Computed values

With r2SCAN, we obtain for Ba2SrUO6 (P21/c) a net magnetic moment of 0.00 μB per atom.

Calculations on a neutral O vacancy in SrCaTi2O6 (Cmcm) (O-rich) with r2SCAN yield a formation energy of 5.33 eV.

Calculations on Mn2Sn3O8 (P63mc) (element: Li) with the filling of voids (a learned potential's choice of filling) yield a Li atoms taken up per formula unit of 0.5.

Calculations on Tl2NpF6 (C2/c) with r2SCAN yield a volume of 17.4 Å³ per atom.

With r2SCAN+rVV10, we obtain for the (102) surface of CuAlTe2 (I-42d) a surface energy of 0.57 J/m².

With r2SCAN, we obtain for CaMg2Bi2 (P-3m1) a volume of 30.1 Å³ per atom. Experimentally, it has a volume of 29.76 Å³/atom (diffraction).

Calculations on LaRhGe (Pnma) with PBEsol yield a computed band gap of 0.00 eV.

With r2SCAN, we obtain for a (130)-oriented surface of KCuZrSe3 (Cmcm) a surface energy of 0.38 J/m².

With r2SCAN, we obtain for the neutral point defect V_N in ScTi3N4 (R-3m) (N-rich growth conditions) a formation energy of 3.09 eV.

Calculations on Ba7Ca2Mn3V2O20 (R-3m) (element: O, face: (0 1 5)) with r2SCAN+U yield an energy of a vacancy of O in a face of 2.55 eV.

Calculations on hexagonal GeO2 (gap: HSE06) with the Bethe-Salpeter equation (on r2SCAN's bands, from HSE06's gap) yield a photon energy of the first bright exciton (counted from HSE06's gap) of 4.82 eV.

With a search for hops corrected in HSE06 (with a learned potential, which alone relaxed some or all structures), we obtain for MgFe2PdO6 (R3) (remark: here with no correction for the supercell's size) a migration barrier for interstitial Cu along the easiest path, by HSE06 of 0.932 eV.